1. (001)-oriented Br3 Cd1 Tl1 surface (Pnma), 22.8 Å slab: HSE computed minimum direct band gap 3.897 eV
2. (010)-oriented Co4 Ni1 Ru1 surface (Amm2), 7.5 Å slab: HSE computed VBM–CBM gap 0.00 eV
3. Ru3 Te6 V1 (R-3): BEEF-vdW mean atomic volume 23.2 Å³/atom
4. (010)-oriented Cu2 O5 Y2 surface (C2/m), 7.8 Å slab: r²SCAN electron affinity (EA) 4.26 eV
5. Au1 Cs1 S2 (P4/mbm): HSE mean atomic volume 30.0 Å³/atom
6. Cr1 I1 Se1 (P21/m): vdW-DF-cx+U largest local magnetic moment (spin contribution) 3.352 μB
7. (11-20)-oriented Hg1 In4 P4 S1 surface (R3m), 8.3 Å slab: revTPSS electron affinity (EA) 3.95 eV
8. Ru3 Sc4 Si1 (P4/mmm): GGA-PBEsol electronic DOS in a window of about ±0.2 eV centered on the Fermi energy 0.505 states/eV per atom, Hill shear modulus 62.47 GPa, Young's modulus (Voigt–Reuss–Hill average) 163.3 GPa, second-order elastic constant C11 230.2 GPa, second-order elastic constant C12 102.0 GPa, second-order elastic constant C13 96.82 GPa
9. CaMgLa4Se3S3 (P2/m): r²SCAN mean bond length at the S site for 6-fold coordination 2.945 Å, mean bond length at the Se site for 6-fold coordination 2.948 Å
10. Al1 Co7 (Fm-3m), substitutional Ir impurity at the Co site (next to 12 Co), 1 in every 28 substituted: PET-OMat-S (machine-learned potential) substitution energy -0.12 eV
11. Au2 In1 Sb1 Sn2 (R3m), neutral antisite Au on the Sn sublattice (next to 4 Au, 3 Sb and 3 Sn), vs. pure elements, 24 atoms/cell: MS-B86bl (remark: doubtful: it includes the strain energy of another functional's geometry) formation energy E_f 0.11 eV
12. C14 TiCr2 (P63/mmc), Pd substituting for Cr (6-fold site), 1 in 24: HSE electronic DOS in a window of about ±0.4 eV centered on the Fermi energy 0.467 states/eV per atom
13. Pt1 Te2 Ti6 (P-62m): r²SCAN electronic DOS in a window of about ±0.2 eV centered on the Fermi energy 0.633 states/eV per atom
14. (10-10)-oriented NiAs-type cobalt monosulfide surface, 8.6 Å slab: DFT-LDA E_vac − E_F 5.48 eV; vs observed: CoS (P63/mmc): work function 4.21 eV (powder, UPS)
15. YBi3C6N12 (R3): r²SCAN mean atomic volume 17.5 Å³/atom
16. Ge1 Ni1 Zr1 (P63mc): GGA-PBEsol electronic DOS in a window of about ±0.2 eV centered on the Fermi energy 0.268 states/eV per atom, Hill shear modulus 90.63 GPa, Young's modulus (Voigt–Reuss–Hill average) 227.9 GPa, second-order elastic constant C11 283.1 GPa, second-order elastic constant C12 117.1 GPa, second-order elastic constant C13 96.56 GPa
17. (10-10)-oriented Cu3 Ga2 Sc1 surface (P63/mmc), 7.2 Å slab: GGA-PBEsol electronic DOS in a window of about ±0.2 eV centered on the Fermi energy 0.512 states/eV per atom
18. ordered Ta0.625Nb0.375C (R-3m), substitutional O impurity at the C site (site 1 of 4), 4.17% O doping: r²SCAN electronic DOS in a window of about ±0.4 eV centered on the Fermi energy 0.315 states/eV per atom
19. Al5Si (P-62m): HSE electronic DOS in a window of about ±0.2 eV centered on the Fermi energy 0.397 states/eV per atom
20. (311)-oriented L12 Fe3Ge surface, 5.4 Å slab: MACE-MPA-0 (machine-learned potential) surface energy per unit area 2.04 J/m²
21. Cs1 Gd1 Te4 (P4/nbm): HSE largest local magnetic moment (spin contribution) 7.103 μB
22. strontium pyroantimonate (Cmc21): HSE computed VBM–CBM gap 0.74 eV; vs observed: Sr2Sb2O7 (Imma): band gap 3.86 eV (powder, UV-vis diffuse reflectance)
23. Ag1 Cu1 In2 Te4 (Pm): SG4 computed VBM–CBM gap 0.00 eV
24. BaSnBi2, (001) film, about 9 Å thick (on the ordered crystal's own axes), with As for the outermost Bi: rev-vdW-DF2 (remark: doubtful: the cells may differ in a second way, such as a distortion that only some of them made, so their differences needn't come from the stated change) electronic DOS in a window of about ±0.2 eV centered on the Fermi energy 0.592 states/eV per atom